Q: What does SevenNet-0 (machine-learned potential) give for Cd5ZnHg4S6Te4 (space group Cm, #8)?
A: The compression modulus is 41 GPa.

Task: estimate the PET-MAD-S 1.6 (machine-learned potential) result for AuSn5P4 (space group I4/mmm).
Answer: compression modulus 74 GPa

Q: What does HSE06 give for GaZnNi (space group P4_2/mmc, #131)?
A: The compression modulus is 112 GPa.

Task: estimate the PET-OMat-S+D3(BJ) (machine-learned potential) result for Sb2SeTe2 (space group P2/m, #10).
Answer: compression modulus 31 GPa
Experimentally, Sb2SeTe2 (R-3m) has a bulk modulus of 44 GPa (powder, high-pressure X-ray diffraction).

Task: estimate the SevenNet-l3i5 (machine-learned potential) result for Ir4In3YO14 (space group R-3m, #166).
Answer: compression modulus 186 GPa

Task: estimate the PBEsol result for Al6IrSi2 (space group P-62m, #189).
Answer: compression modulus 110 GPa

Task: estimate the PBEsol result for La3PdGa3Ge2 (space group P-62m).
Answer: compression modulus 78 GPa

Q: What does PET-OMat-S (machine-learned potential) give for Nb2Cr6Sn (space group Immm)?
A: The compression modulus is 179 GPa.

Task: estimate the SevenNet-l3i5 (machine-learned potential) result for Ni8Cu (space group I4/mmm).
Answer: compression modulus 202 GPa

Task: estimate the MACE-MPA-0 (machine-learned potential) result for NiPt2Zr3Ge3 (space group Imm2, #44).
Answer: compression modulus 164 GPa

Q: What does MACE-MPA-0 (machine-learned potential) give for Yb2La2Se5S (space group Cm, #8) (remark: doubtful: it relaxed to a cell whose proportions differ from the given one's by over 8%)?
A: The compression modulus is 46 GPa.

Task: estimate the PBEsol result for RhMo3 (space group Pm-3n, #223).
Answer: compression modulus 287 GPa

Task: estimate the GAM result for LiBC (space group P-6m2).
Answer: compression modulus 149 GPa

Task: estimate the SevenNet-l3i5 (machine-learned potential) result for Sn4Mo3ReW4 (space group Amm2, #38).
Answer: compression modulus 125 GPa

Q: What does MEAM (force field) give for MnFe3 (space group I4/mmm)?
A: The compression modulus is 155 GPa.

Task: estimate the HSE06 result for Ba2SrIn (space group P4/mmm).
Answer: compression modulus 14 GPa